DFT results

MgPbSn4Se6 [P2/m, No. 10] was studied in DFT-PBEsol, where its bulk modulus equals 56 GPa.
HfTiNbZn [P4mm, No. 99] was studied in DFT-PBEsol, where its bulk modulus equals 124 GPa.
SnVAsO6 [P312] was studied in DFT-PBEsol (remark: not the ground state), where its bulk modulus equals 156 GPa.
Within EAM (force field), Au4Cu [I4/mmm, No. 139] is found to have a bulk modulus of 154 GPa.
Within PET-OMAD-S (machine-learned potential), Hf2NbCN2 [I4/mmm, No. 139] is found to have a bulk modulus of 264 GPa.
Within MACE-MPA-0 (machine-learned potential), ZrLiAg [P4/nmm, No. 129] is found to have a bulk modulus of 48 GPa.
Within PET-MAD-S 1.6 (machine-learned potential), TiPtAg [P4/nmm] is found to have a bulk modulus of 130 GPa.
TaMo2AlB8 [P6/mmm, No. 191] was studied in DFT-PBEsol, where its bulk modulus equals 266 GPa.
Pd4Sn [Cmmm] was studied in DFT-HSE06, where its bulk modulus equals 140 GPa.
BaRuIrGe2 [I-4m2, No. 119] was studied in DFT-PBEsol, where its bulk modulus equals 81 GPa.
Within DFT-PBEsol, Sr2SeH2 [I4/mmm, No. 139] is found to have a bulk modulus of 44 GPa.
In experiments on ZrW2O8 (P213), the bulk modulus is 104.3 GPa (0 K, resonant ultrasound). ZrW2O8 [P-3m1] was studied in PET-OMat-S+D3(BJ) (machine-learned potential) (remark: doubtful: the cell is unstable against strain in DFT), where its bulk modulus equals 38 GPa.
SrCdO2 [P3121] was studied in DFT-PBEsol, where its bulk modulus equals 83 GPa.
Mg2TiZn6 [P6/mmm, No. 191] was studied in SevenNet-l3i5 (machine-learned potential), where its bulk modulus equals 67 GPa.
Ga4SnAs2Se [I-42m, No. 121] was studied in SevenNet-l3i5+D3(BJ) (machine-learned potential), where its bulk modulus equals 61 GPa.
Ca2SnI6 [C2/m, No. 12] was studied in rVV10, where its bulk modulus equals 16 GPa.